DFT results

| formula | symmetry | case | theory | volume [Å³ per atom] | experimental value |
|---|---|---|---|---|---|
| rhombohedral HfSrBa3Sb2Se3 | No. 160 | - | HSE | 33.6 | - |
| NaLiPb2F6 | Fm-3m | - | r²SCAN+rVV10 | 12.3 | - |
| triclinic V5K3Se10 | No. 1 | - | GGA-PBE | 25.3 | - |
| orthorhombic PtRh3Na2B4 | No. 21 | - | r²SCAN | 14.1 | - |
| FeCo | Fd-3m | - | r²SCAN | 11.3 | FeCo (Pm-3m): volume = 11.66 Å³/atom (diffraction) |
| TaNbO2N2 | P-1 | - | r²SCANh | 10.6 | - |
| AgFeOBr2 | P21/c | - | r²SCAN+U+rVV10 | 22.1 | - |
| RaBaHf2O6 | P63/mmc | - | r²SCAN | 15.9 | - |
| trigonal Ti5Au4N4 | No. 164 | - | r²SCAN | 12.6 | - |
| orthorhombic Mo3Ta2B4 | No. 59 | no spin | GGA-PBE | 11.4 | - |
| trigonal Be2KBr2F3 | No. 150 | - | HSE | 23.1 | - |
| orthorhombic Pa2CrBaN5 | No. 71 | - | r²SCAN | 14.3 | - |
| tetragonal SnK2Br6 | No. 81 | - | r²SCAN+rVV10 | 38.6 | - |
| tetragonal Ag5Mg4Gd | No. 83 | - | r²SCAN | 19.4 | - |
| FeCo3 | Fm-3m | - | r²SCAN | 11.2 | - |
| tetragonal Nb3Si2 | No. 127 | - | r²SCAN | 15.9 | - |
| triclinic As5N2S8Cl5 | No. 1 | - | r²SCAN+D4 | 25.5 | - |
| orthorhombic HgCuCs2O3 | No. 74 | - | r²SCAN | 26.4 | - |
| K2ZnI4 | P21 | - | r²SCAN | 43.5 | - |
| hexagonal Zn2CuCa2P3 | No. 194 | - | r²SCAN+rVV10 | 18.5 | volume = 19.04 Å³/atom (diffraction) |
| rhombohedral CrHgF6 | No. 148 | - | r²SCAN+U | 13.5 | volume = 13.54 Å³/atom (diffraction) |
| tetragonal Ni4Fe3V | No. 139 | - | r²SCAN+rVV10 | 11.2 | - |
| beta-Bi2O3 | - | - | r²SCAN | 17.4 | volume = 16.88 Å³/atom (diffraction) |
| orthorhombic MnBeSr2N4 | No. 36 | - | r²SCAN | 13.2 | - |
| orthorhombic AgLiO | No. 67 | - | r²SCAN | 12.2 | - |
| orthorhombic Fe3N | No. 20 | - | r²SCAN | 10.5 | Fe3N (P6322): volume = 10.58 Å³/atom (diffraction) |
| orthorhombic CoFeCeB6 | No. 44 | - | r²SCAN | 9.0 | - |
| monoclinic AgCrCs4As3 | No. 6 | - | r²SCAN+rVV10 | 34.9 | - |
| orthorhombic OsTeSe | No. 31 | - | r²SCAN | 20.9 | - |
| tetragonal AgTlI2 | No. 140 | - | HSE06+D3 | 31.6 | volume = 33.30 Å³/atom (diffraction) |
| thortveitite-type V2Zn2O7 | - | - | GGA-PBE | 13.1 | volume = 12.71 Å³/atom (diffraction) |
| rhombohedral Mn6P2Se3 | No. 160 | - | r²SCAN+rVV10 | 19.9 | - |